DFT results

formula & symmetry & case & functional & remark & result & experiment \\
\hline
CaCu₂GeTe₄ & I-42m, No. 121 & - & r2SCANh & - & calculated bandgap 1.30 eV & - \\
lutetium carbide (Lu₂C) & P-3m1, No. 164 & - & MS2 & - & calculated bandgap 0.00 eV & - \\
C₇H₃F₂N & P2₁/m, No. 11 & 1 GPa & HSE06+D3(BJ) & - & volume per atom 10.8 Å3/atom & C7H3F2N (P21/m) at ambient pressure: volume 11.80 Å³/atom (172 K, diffraction) \\
sodium lithium gold carbide (Na₂LiAu₃C₆) & R32, No. 155 & - & HSE06 & - & strong-absorption edge at α = 10 × 10⁴ cm⁻¹ 3.469 eV; refractive index at 589 nm 2.037; refractive index at 193 nm 1.343; extinction coefficient at 193 nm 1.164 & - \\
ZrTiIr intermetallic & Imma, No. 74 & under biaxial strain of +1% in the (001) plane & r2SCAN & - & volume per atom 17.7 Å3/atom & - \\
SrSiCl6 & Fm-3m & - & PBEsol+D3 & - & conduction-band effective mass 0.47 m0 & - \\
MoPt4 & I4/m & +1.2% biaxial strain in the (001) plane & PET-MAD-S 1.6 (machine-learned potential) & - & E_strain 4.078 meV per atom; ⟨σ∥⟩ (tension positive) 3.552 GPa & - \\
Pt₅NiPd₄ intermetallic & P4/mmm, No. 123 & - & PBEsol & - & density of electronic states g(E) within roughly 0.2 eV on either side of the Fermi level 1.703 states/eV per atom; near-EF spin polarization -8.28 %; maximum spin magnetic moment on a single atom 0.684 Bohr magnetons & - \\
Au₂NiCo₃Mn₂N & Fmm2, No. 42 & under biaxial strain of -1.5% in the (001) plane & PBEsol & - & volume per atom 11.4 Å3/atom & - \\
Ta₂Ca₃O₃S₄ & P6₃, No. 173 & - & PBEsol & - & formation enthalpy -2.16 eV per atom & - \\
potassium lanthanum tantalum oxide (KLaTa₂O₆) & Fm-3m, No. 225 & - & LDA & - & density of electronic states g(E) within roughly 0.2 eV on either side of the Fermi level 0.293 states/eV per atom & - \\
2H-TaS₂ & - & under biaxial strain of -0.5% in the (0001) plane & optB88-vdW & - & volume per atom 19.4 Å3/atom & unstrained TaS2 (P63/mmc): volume 19.18 Å³/atom (diffraction) \\
Pd₆SbTe₂ & I4mm, No. 107 & under biaxial strain of +0.5% in the (001) plane & r2SCAN & - & cell length a 4.145 Å; cell parameter along the c axis 20.17 Å; calculated density 9.730 g cm⁻³; mean NN distance 2.699 Å; shortest Sb–neighbor distance in the first coordination shell 2.795 Å; distance from antimony to the furthest atom in its first coordination sphere 2.931 Å & - \\
EuHg intermetallic & Pm-3m, No. 221 & starting model isostructural with CsCl & r2SCAN & - & formation enthalpy -0.64 eV per atom & - \\
ilmenite SnCdO₃ & - & ε = +2.4% along [1-100], all other strain components zero & HSE06 & - & conduction-band effective mass 0.21 m0 & - \\
zinc cadmium vanadium nitride (ZnCdVN₃) & Cm, No. 8 & cell parameters taken from ZnCdTaN₃ & r2SCAN-L & - & calculated direct band gap 1.509 eV & - \\
Al₂In₃B₂N₇ & I4mm, No. 107 & - & AM05 & doubtful: it includes the strain energy of another functional's geometry & formation enthalpy -0.05 eV per atom & - \\
magnesium lanthanum oxide (MgLa₃O) & Pm-3m, No. 221 & -1% [001] uniaxial strain & OFR2 & - & density of electronic states g(E) within roughly 0.2 eV on either side of the Fermi level 0.782 states/eV per atom & - \\
Al₄FeMnMo₆C₄ & Cm, No. 8 & +2.4% [010] uniaxial strain & MACE-MPA-0 (machine-learned potential) & - & E_strain 4.781 meV per atom; axial stress under uniaxial loading (tensile positive) 5.052 GPa & - \\
Ir₃AgCu₂ intermetallic & P3m1, No. 156 & under biaxial strain of +1% in the (10-10) plane & r2SCAN & - & cell parameter along the c axis 13.37 Å; calculated density 15.87 g cm⁻³; mean NN distance 2.620 Å; shortest Cu–neighbor distance in the first coordination shell 2.525 Å; distance from copper to the furthest atom in its first coordination sphere 2.731 Å; out-of-plane strain ε⊥ for the (10-10) orientation -0.718 % & - \\
sodium cobalt oxide (Na₄Co₇O₁₆) & P2₁, No. 4 & - & PBEsol & - & θD from the mean sound velocity 427.9 K & - \\
ordered Ba₀.₂₅Sr₀.₇₅TiO₃ & Amm2, No. 38 & - & rigid-ion Morse (force field) & without LO-TO splitting & highest optical phonon frequency at Γ 838 cm-1 & - \\
CS₁₄ & R-3m, No. 166 & 0.5 GPa & LDA & - & conduction-band effective mass 0.60 m0 & - \\
yttrium boride (YB₂) & P6/mmm, No. 191 & cell parameters taken from NpB₂ & PET-OMat-S (machine-learned potential) & - & K0 199 GPa & - \\